Simulation summary

Task: estimate the DFT (LDA) result for CoO2Pd delafossite (under biaxial strain of +2% in the (0001) plane) (remark: doubtful).
Answer: DOS within ~0.2 eV of E_F 0.184 states/eV per atom and mean Fermi speed 4.605 10⁵ m/s

Task: estimate the DFT (PBE) result for KNbS3 (space group R3m).
Answer: calculated smallest direct gap 1.370 eV

Task: estimate the DFT (PBE) result for WP (space group P-6m2) (-3% biaxial strain in the (0001) plane).
Answer: volume 14.0 Å³ per atom
As measured, unstrained WP (Pnma) has a volume of 14.39 Å³/atom (diffraction).

Q: What does Stillinger-Weber (force field) give for CdHg3Te4 (space group No. 115) (shear strain of +4.5% between the [100] and [001] directions) (remark: without LO-TO splitting)?
A: The highest optical phonon frequency at Γ is 192 cm^-1.